Crystal, Symmetry, Case, Functional, Remark, ω_max(Γ) [1/cm], expt.
wurtzite CdSe, P63mc, +0.8% biaxial strain in the (0001) plane, PBEsol, without LO-TO splitting, 183, -
Bi2SeTe2, -, two-dimensional crystal, PET-OMat-S (machine-learned potential), without LO-TO splitting, 152, -
ScTlS2, "P63/mmc, hexagonal", "biaxial ε∥ = -2%, (10-10) plane", r2SCAN, without LO-TO splitting, 372, -
NbAlCoNi, "Pmmm, orthorhombic", at the lattice parameters of NbRuCoNi, PBEsol, without LO-TO splitting, 433, -
hafnium nickel tin, "F-43m, cubic", at the lattice parameters of HfPdSn, PET-OMat-S (machine-learned potential), without LO-TO splitting, 176, -
ordered Si0.375Ge0.625, "Pmm2, orthorhombic", "biaxial ε∥ = +0.75%, (100) plane", GFN1-xTB (tight binding), without LO-TO splitting, 390, -
lithium iodide, "Fm-3m, cubic", "biaxial ε∥ = -3%, (001) plane", LDA, without LO-TO splitting, 232, "LiI (Fm-3m): highest zone-centre phonon = 144 cm⁻¹ (film, far-infrared transmission)"
ordered Sn0.375Ge0.375Si0.25, "P3m1, trigonal", -, GFN1-xTB (tight binding), without LO-TO splitting, 422, -
CsCl-type ScAl, -, "biaxial ε∥ = -1.2%, (001) plane", PET-OMAD-S (machine-learned potential), without LO-TO splitting, 295, -
PdTe2, P-3m1, "+2% uniaxial strain along [1-100], other dimensions held", PBEsol, without LO-TO splitting, 180, -
Mg2CdZnO4, "P4mm, tetragonal", -, SevenNet-l3i5 (machine-learned potential), without LO-TO splitting, 542, -
lithium aluminum disulfide, "R-3m, rhombohedral", -, optB88-vdW, without LO-TO splitting, 474, -
TiReGe, "P-62m, hexagonal", -, SevenNet-0 (machine-learned potential), without LO-TO splitting, 263, -
ZrPtSe4, "P2/m, monoclinic", -, rVV10, without LO-TO splitting, 223, -
ordered Mg0.5Cd0.5S, "P3m1, trigonal", uniaxially strained by -0.5% along [1-100], PBE, without LO-TO splitting, 317, -
4H-Ge, P63/mmc, -, PET-MAD-S 1.6 (machine-learned potential), without LO-TO splitting, 288, "Ge (diamond, Fd-3m): highest zone-centre phonon = 300.7 cm⁻¹ (single crystal, 298 K, Raman scattering)"
thallium lead iodide, "Pm-3m, cubic", P = 6 GPa, MS2, without LO-TO splitting, 156, -
ordered Si0.5Ge0.5, "Cm, monoclinic", "biaxial ε∥ = -1.6%, (010) plane", PBE, without LO-TO splitting, 481, "Si0.5Ge0.5 (diamond-type random alloy, Fd-3m): highest zone-centre phonon = 490 cm⁻¹ (film, 300 K, Raman scattering)"
LaGaAs, I-4m2, -, PET-OMat-S (machine-learned potential), without LO-TO splitting, 219, -
indium antimonide, "F-43m, cubic", at the lattice parameters of GaSb, LDA, without LO-TO splitting, 235, "unstrained InSb (zinc blende, F-43m): highest zone-centre phonon = 180 cm⁻¹ (Raman spectroscopy)"
3R-gallium selenide, -, -, MACE-MPA-0+D3(BJ) (machine-learned potential), without LO-TO splitting, 292, "highest zone-centre phonon = 307.4 cm⁻¹ (γ, single crystal, 298 K, A1 mode, Raman scattering)"
Mg3Zn2CdS3Se3, "P31m, trigonal", uniaxially strained by +2.4% along [0001], r2SCAN+D4, without LO-TO splitting, 343, -
Hf3TiNb2N6, "P-3m1, trigonal", -, PET-OMat-S (machine-learned potential), without LO-TO splitting, 548, -
W3MoSe4Te4, Cm, -, MACE-MPA-0+D3(BJ) (machine-learned potential), without LO-TO splitting, 296, -